Calculated properties

compound; space group; system; functional; remark; result; observed
TiBiAl2O6; R3; +1.5% shear strain between [11-20] and [1-100]; MACE-MPA-0 (machine-learned potential); -; "E_strain 0.559 meV/atom; shear component of the stress tensor 1.119 GPa"; -
SnSiGeAs4; P2; biaxially strained by -1% in the (001) plane; GGA-PBEsol; -; calculated bandgap 0.0 eV; -
Hf5N5O2; C2/m; [010] axis strained uniaxially by -1.5%; r²SCAN; doubtful; E_strain 4.500 meV/atom; -
Al5GaAs6 (aluminum gallium arsenide); P31m; -; r²SCAN; -; "isotropic shear modulus μ (Hill approximation) 44.18 GPa; VRH Young's modulus 110.8 GPa; C11 140.2 GPa; C12 50.05 GPa; C13 33.93 GPa"; -
InGaO3 (indium gallium oxide); R-3; -; GGA-PBEsol; -; effective mass of electrons 0.18 m_e; -
intermetallic Fe4Co3Ni; P4/mmm; -; GGA-PBEsol; -; "electronic DOS in a window of about ±0.2 eV centered on the Fermi energy 0.952 states/eV per atom; spin polarisation near the Fermi level -68.96 %; maximum site-projected spin moment 2.768 Bohr magnetons"; -
CsCoGaF6 (cesium cobalt gallium fluoride); Imma; -; PBE+U; -; "unit-cell edge length a 7.414 Å; b lattice parameter 7.477 Å; lattice parameter c 10.46 Å"; -
Mg2Co3Cu3C2; P-4m2; at 2.5 GPa; r²SCAN; -; "unit-cell edge length a 3.812 Å; lattice parameter c 7.570 Å; density 6.644 g cm⁻³; mean nearest-neighbour (NN) spacing 2.045 Å; min. Mg–1NN distance 2.610 Å; maximum distance from Mg to its first-shell neighbors 2.764 Å"; -
zinc-blende SiC; -; biaxially strained by -1.5% in the (110) plane; Vashishta (force field); -; atomic volume 10 Å^3/atom; unstrained SiC (F-43m): volume 10.35 Å³/atom (diffraction)
CsYCr2O6; P4/mmm; -; PET-OMat-S (machine-learned potential); -; C44 73.41 GPa; -
RuCoPtSi6 (ruthenium cobalt platinum silicide); I4mm; -; GGA-PBE; -; electronic DOS in a window of about ±0.2 eV centered on the Fermi energy 0.399 states/eV per atom; -
intermetallic Sn4CuAu3; P-3m1; -; PBE+D3; -; DOS(EF) 0.345 states/eV per atom; -
SnHfS2Se2; -; two-dimensional (2D) nanosheet, ε_biax = +1.5% in plane; GGA-PBE; -; "mean nearest-neighbour (NN) spacing 2.591 Å; thickness excluding van der Waals radii 3.042 Å; min. S–1NN distance 2.496 Å; maximum distance from S to its first-shell neighbors 2.920 Å"; -
In2GeSiO7; Cm; biaxially strained by -1.5% in the (001) plane; r²SCAN; doubtful; hole effective mass mh* harmonically averaged over directions 2.040 m_e; -
ZrHfO4 (zirconium hafnium oxide); I-4m2; (001)-plane biaxial strain: +3%, cell clamped out of plane; GGA-PBEsol; without LO-TO splitting; highest-frequency Γ mode without LO–TO splitting 549 cm-1; -
TlF (thallium fluoride); Pm-3m; -; MACE-MPA-0 (machine-learned potential); -; atomic volume 20 Å^3/atom; TlF (Pma2): volume 21.63 Å³/atom (diffraction)
intermetallic Co2CuAl3; C2/m; biaxially strained by -1.2% in the (001) plane; PET-OMat-S (machine-learned potential); -; atomic volume 13 Å^3/atom; -
Mo2SSe2Te; P3m1; -; GW (G0W0@PBE); -; calculated bandgap 0.9 eV; -
HfZrTi2O8 (hafnium zirconium titanium oxide); Cm; [010] axis strained uniaxially by -2%; GGA-PBEsol; -; static εr 19; -
Ti3ZrSi2Ge2; Pmm2; -; GGA-PBE; -; electronic DOS in a window of about ±0.2 eV centered on the Fermi energy 0.499 states/eV per atom; -
ScCu2InO4 (scandium copper indium oxide); P-3m1; -; r²SCAN; -; elastic Debye temperature θD 402.2 K; -
FeSi-type OsSi; P213; -; r²SCAN; without LO-TO splitting; highest-frequency Γ mode without LO–TO splitting 478 cm-1; -
wurtzite CdSe; P63mc; +3% uniaxial strain along [11-20]; GGA-PBE; -; lowest ω_opt(Γ) (< 0 if imaginary) 34.71 cm-1; -
Ge9Si5; R3m; -; GFN1-xTB (tight binding); without LO-TO splitting; highest-frequency Γ mode without LO–TO splitting 372 cm-1; -